| formula | space group | system | functional | remark | result | experimental value |
|---|---|---|---|---|---|---|
| MoCr3 | Cmmm | +1% uniaxial strain along [010] | SevenNet-l3i5 (machine-learned potential) | - | energy relative to the unstrained cell 0.674 meV/atom; uniaxial stress, positive in tension 1.738 GPa | - |
| tetragonal LaOCl | P4/nmm | - | GGA-PBE | - | shear modulus (Hill average) 32.43 GPa; Young's modulus (Hill average) 83.91 GPa; elastic constant C11 130.1 GPa; elastic constant C12 46.72 GPa; elastic constant C13 49.53 GPa | - |
| LiBGeO4 | I-4 | +1.5% shear strain between [110] and [001] | HSE06@PBE | - | computed band gap 6.43 eV | - |
| ScInN2 | I41/amd | - | LDA | - | energy of formation -1.11 eV per atom | - |
| CoNi2Cu2 | R3m | - | MACE-MPA-0 (machine-learned potential) | - | bulk modulus 169 GPa | - |
| AlGaO3 | R3c | +2.4% biaxial strain in the (0001) plane | r²SCAN | - | static permittivity 13.5 | - |
| Rb2NaBiF6 | P4/mmm | - | PET-MAD-S 1.6 (machine-learned potential) | - | volume 18.8 Å³ per atom | Rb2NaBiF6 (Fm-3m): volume 18.24 Å³/atom (diffraction) |
| MnB2 | P6/mmm | - | GGA-PBEsol | not the ground state | density 5.730 g/cm³; mean distance to the nearest neighbour 1.894 Å; lattice constant a 2.976 Å; lattice constant c 2.893 Å; mean distance from the Mn site to its 12 nearest neighbours 2.246 Å | density 5.34 g/cm³ (hexagonal, theoretical density), a = 3.009, c = 3.037 Å (hexagonal) |
| Mg4GeSnO8 | P2/m | on the lattice of Mg4HfSnO8 | GGA-PBEsol | - | mean distance to the nearest neighbour 2.023 Å; mean distance from the Ge site to its 6 nearest neighbours 1.973 Å | - |
| GeSiO4 | Cmmm | +1.6% biaxial strain in the (001) plane | GGA-PBEsol | - | static permittivity 13.7 | - |
| InAgO | Cmme | - | GGA-PBEsol | - | density of states within about 0.4 eV of the Fermi level 0.137 states/eV per atom | - |
| CoNiCu | P3m1 | - | GGA-PBE | - | net moment 0.73 μB per atom | - |
| Hg3Sb | Pmm2 | on the lattice of Ag3Sb | r²SCAN | doubtful | mean Fermi velocity 9.956 10⁵ m/s | - |
| In2YAlN4 | P1 | - | LDA | - | mean electron mass 0.18 electron masses | - |
| CsCu4Se3 | P4/mmm | - | GGA-PBEsol | - | computed band gap 0.00 eV | - |
| cubic PbTiO3 | Pm-3m | at 4 GPa | GGA-PBE | - | lowest optical phonon at the zone centre (negative if imaginary) -160.0 cm⁻¹ | - |